{"formula": "Hf2CrN3", "sg": "P-3m1, no. 164", "xc": "PET-OMat-S (machine-learned potential)", "remark": "not the ground state; without LO-TO splitting", "highest phonon wavenumber at q = 0 (without LO–TO splitting) [cm-1]": 539}
{"formula": "ScGaAl2O6", "sg": "Pm, no. 6", "xc": "SevenNet-0 (machine-learned potential)", "remark": "without LO-TO splitting", "highest phonon wavenumber at q = 0 (without LO–TO splitting) [cm-1]": 814}
{"formula": "TiSSe", "case": "sheet, on the lattice of HfSSe", "xc": "PET-OMat-S (machine-learned potential)", "remark": "without LO-TO splitting", "highest phonon wavenumber at q = 0 (without LO–TO splitting) [cm-1]": 300}
{"formula": "InScO3", "sg": "P63/mmc", "case": "on the lattice of InGaO3", "xc": "DFT-PBEsol", "remark": "without LO-TO splitting", "highest phonon wavenumber at q = 0 (without LO–TO splitting) [cm-1]": 738}
{"formula": "Ba2SnTiO6", "sg": "Fm-3m, no. 225", "case": "ε_biax = -1% in the (001) plane", "xc": "PET-OMat-S+D3(BJ) (machine-learned potential)", "remark": "without LO-TO splitting", "highest phonon wavenumber at q = 0 (without LO–TO splitting) [cm-1]": 750}
{"formula": "ordered Sn0.5Ge0.5O2", "sg": "Cmmm, no. 65", "case": "ε_biax = +2% in the (001) plane", "xc": "DFT-PBE", "remark": "without LO-TO splitting", "highest phonon wavenumber at q = 0 (without LO–TO splitting) [cm-1]": 711}
{"formula": "TaNbP2", "sg": "P4/mmm", "xc": "PET-MAD-S 1.6 (machine-learned potential)", "remark": "without LO-TO splitting", "highest phonon wavenumber at q = 0 (without LO–TO splitting) [cm-1]": 334}
{"formula": "LiNi6In3Sb3", "sg": "P-6m2, no. 187", "xc": "SevenNet-0 (machine-learned potential)", "remark": "without LO-TO splitting", "highest phonon wavenumber at q = 0 (without LO–TO splitting) [cm-1]": 334}
{"formula": "LiLaMo2O8", "sg": "I-4", "xc": "SevenNet-0 (machine-learned potential)", "remark": "without LO-TO splitting", "highest phonon wavenumber at q = 0 (without LO–TO splitting) [cm-1]": 841}
{"formula": "B3 zinc oxide", "case": "ε_biax = -1% in the (111) plane", "lab value": "ZnO (P63mc): highest zone-centre phonon 552 cm⁻¹ (the silent B1 mode, at 10 K, by inelastic neutron scattering, on a single crystal)", "xc": "PBEsol+D3(BJ)", "remark": "without LO-TO splitting", "highest phonon wavenumber at q = 0 (without LO–TO splitting) [cm-1]": 421}
{"formula": "In2GaAl3N6", "sg": "P3m1, no. 156", "case": "pressurized to 5 GPa", "xc": "DFT-PBE", "remark": "without LO-TO splitting", "highest phonon wavenumber at q = 0 (without LO–TO splitting) [cm-1]": 814}
{"formula": "hcp Au", "sg": "P63/mmc", "case": "+0.8% biaxial strain in the (11-20) plane", "xc": "DFT-PBE", "remark": "without LO-TO splitting", "highest phonon wavenumber at q = 0 (without LO–TO splitting) [cm-1]": 129}
{"formula": "Ba3Sc2S6", "sg": "I4/mmm", "xc": "DFT-PBE", "remark": "without LO-TO splitting", "highest phonon wavenumber at q = 0 (without LO–TO splitting) [cm-1]": 403}
{"formula": "TiW2NbSi4", "sg": "Pmm2", "xc": "SevenNet-l3i5 (machine-learned potential)", "remark": "without LO-TO splitting", "highest phonon wavenumber at q = 0 (without LO–TO splitting) [cm-1]": 377}
{"formula": "ordered GaP0.5As0.5", "sg": "P-4m2, no. 115", "case": "using the In2PAs cell parameters", "xc": "DFT-PBEsol", "remark": "without LO-TO splitting", "highest phonon wavenumber at q = 0 (without LO–TO splitting) [cm-1]": 244}
{"formula": "PbGeO4", "sg": "Cmmm, no. 65", "xc": "DFT (LDA)", "remark": "without LO-TO splitting", "highest phonon wavenumber at q = 0 (without LO–TO splitting) [cm-1]": 731}